First-principles data

Nb3HfBe8 [Fmmm] | DFT-r2SCAN | average volume per atom: 12 Å^3/atom
In8P4As3Sb [P3m1] | DFT-PBEsol | average volume per atom: 28 Å^3/atom
Zr2Ti2O [P4/mmm], +1.6% biaxial strain in the (110) plane | DFT-r2SCAN | average volume per atom: 17 Å^3/atom
boron iodide (BI3) [P63/m] | DFT (LDA) | average volume per atom: 34 Å^3/atom [expt.: volume = 38.48 Å³/atom (diffraction)]
Bi2Hf5N3 [R-3m] | DFT-r2SCAN | average volume per atom: 16 Å^3/atom
TiIrSi [Pnma], at 15 GPa | DFT-r2SCAN | average volume per atom: 14 Å^3/atom
Au2InSb [P21/m], P21/m order with 60% unlike pairs | DFT-r2SCAN | average volume per atom: 22 Å^3/atom
Ga2Cu3Au3 [Pmmm] | DFT-r2SCAN | average volume per atom: 15 Å^3/atom
GaNiSc2O6 [R3] | DFT-PBEsol | average volume per atom: 10 Å^3/atom
AlMn3B4 [Pmmm] | r2SCAN+rVV10 (remark: doubtful) | average volume per atom: 9 Å^3/atom
Ni6VSi [P4/mmm] | MACE-MPA-0 (machine-learned potential) | average volume per atom: 11 Å^3/atom
C14H8S2 [P21/c] | rVV10 | average volume per atom: 11 Å^3/atom [expt.: volume = 11.02 Å³/atom (123 K, diffraction)]
C6H4Br2O2S [Pc], -2% biaxial strain in the (001) plane | r2SCAN+D3(BJ)-ATM | average volume per atom: 13 Å^3/atom
SnPbTe2 [P4/mmm] | LAK | average volume per atom: 36 Å^3/atom
Sn2Mn3Se2 [R-3m], spins alternating (0001) planes | DFT-PBEsol | average volume per atom: 17 Å^3/atom
Hf3Ba4O10 [I4/mmm], -2% uniaxial strain along [001] | DFT-PBEsol | average volume per atom: 15 Å^3/atom
Sc3P2Bi [P63/mmc], -4.5% uniaxial strain along [0001] | DFT-PBEsol | average volume per atom: 20 Å^3/atom
U4B3C5 [Pmm2], +3.6% uniaxial strain along [100] | DFT-r2SCAN | average volume per atom: 12 Å^3/atom
C2As2F12N2Te4 [P21/c], at 2 GPa | HSE06+D3 | average volume per atom: 17 Å^3/atom
Ga2Nb3 [P4/mbm] | DFT-HSE06 | average volume per atom: 17 Å^3/atom [expt.: volume = 16.77 Å³/atom (diffraction)]
FeSiAl [I4mm] | PET-OMat-S (machine-learned potential) | average volume per atom: 12 Å^3/atom
beta-tellurium(VI) oxide, -0.8% uniaxial strain along [0001] | DFT-r2SCAN | average volume per atom: 12 Å^3/atom [expt.: unstrained TeO3 (R-3c): volume = 11.35 Å³/atom (diffraction)]
NbTa5 [P-3m1] | SevenNet-l3i5 (machine-learned potential) | average volume per atom: 18 Å^3/atom
Cu2GeS3 [Imm2], +0.5% biaxial strain in the (001) plane | DFT-r2SCAN | average volume per atom: 18 Å^3/atom